Co$_3$Fe$_3$N$_2$ in P321; r2SCAN; bulk modulus 196 GPa
Ba$_4$LaNi$_3$O$_{12}$ in R-3m; r2SCAN; bulk modulus 112 GPa
BiSe$_2$Tl in R-3m; r2SCAN+rVV10; bulk modulus 43 GPa [experiment: bulk modulus = 35.1 GPa (powder, equation of state under pressure)]
CsCu$_4$F$_{12}$Rb in I-4m2; r2SCAN+rVV10; bulk modulus 68 GPa
BiSZr$_2$ in R-3m; r2SCAN; bulk modulus 106 GPa
rock salt MgS; r2SCAN; bulk modulus 80 GPa [experiment: bulk modulus = 78.9 GPa]
Ca$_6$N$_{12}$Ti$_5$V in Pmm2; r2SCAN; bulk modulus 131 GPa
YAl2O3N in Cmcm; r2SCAN; bulk modulus 225 GPa